LDA predicts that the (001) facet of sodium thioarsenate [I$\bar{4}$3m, cubic] (slab thickness = 10.5 Å) has a theoretical band gap of 1.62 eV. HSE06@PBE predicts that the (010) surface of monoclinic HfO2 [P21/c] (5.2 Å film) has a theoretical band gap of 3.46 eV. Experimentally, bulk HfO2 (monoclinic, P21/c) has a band gap of 5.7 eV. HSE06+D3(BJ) gives the (10$\bar{1}$1) facet of trigonal tellurium (slab thickness = 16.0 Å) a theoretical band gap of 0.00 eV. Measurements on bulk Te (P3121) find a band gap of 0.33 eV. HSEsol predicts that ScFeCl$_{6}$ [R3, rhombohedral] has a theoretical band gap of 2.88 eV. HSE06@PBE predicts that ZrSi$_{2}$N$_{4}$ [Imma, orthorhombic] has a theoretical band gap of 1.61 eV. GGA-PBE gives RuFeCl$_{6}$ [R3, rhombohedral] a theoretical band gap of 0.00 eV. RPBE gives the (110) facet of Heusler VCo$_{2}$Sn (slab thickness = 6.4 Å) a theoretical band gap of 0.00 eV. GGA-PBEsol gives BaPbHf$_{2}$O$_{6}$ [I4mm, tetragonal] a theoretical band gap of 3.41 eV. r²SCAN gives the (010) facet of ferroelectric sodium nitrite (slab thickness = 5.4 Å) a theoretical band gap of 2.93 eV. Experimentally, bulk NaNO2 (Imm2) has an optical gap of 3.22 eV (77 K, optical absorption onset). GLLB-SC gives a sheet of WMoSe3Te [Pmc21] (1 layer) a theoretical band gap of 2.05 eV. HSE06@PBE predicts that the (11$\bar{2}$0) facet of akimotoite (magnesium metasilicate) [R$\bar{3}$, rhombohedral] (slab thickness = 9.4 Å) has a theoretical band gap of 5.59 eV. As measured, bulk MgSiO3 (enstatite, Pbca) has a band gap of 8.8 eV (300 K, normal-incidence specular reflectance). PBE+D3(BJ) gives the (001) surface of clinopyroxene MgGeO3 [C2/c] (10.3 Å film) a theoretical band gap of 1.98 eV. Experiment gives bulk MgGeO3 (Pbca) an optical gap of 5.68 eV (polycrystal, 295 K, diffuse reflectance). PW91 predicts that the (10$\bar{1}$0) facet of w-boron nitride [P6$_{3}$mc, hexagonal] (slab thickness = 11.0 Å) has a theoretical band gap of 3.86 eV. In the lab, bulk BN (P63/mmc) shows an optical gap of 5.96 eV (deep-UV photoluminescence). PBE0@PBE predicts that ferroelectric lithium tantalate has a theoretical band gap of 6.34 eV. Experiment gives it a band gap of 4.8 eV (powder, UV-vis diffuse reflectance). HSE predicts that the (11$\bar{2}$0) facet of ordered Sc$_{0.5}$Al$_{0.5}$N [P3m1, trigonal] (slab thickness = 6.7 Å) has a theoretical band gap of 3.24 eV. optB88-vdW gives the (001) surface of Hf2ZrC3 [Immm] (19.8 Å film) a theoretical band gap of 0.00 eV.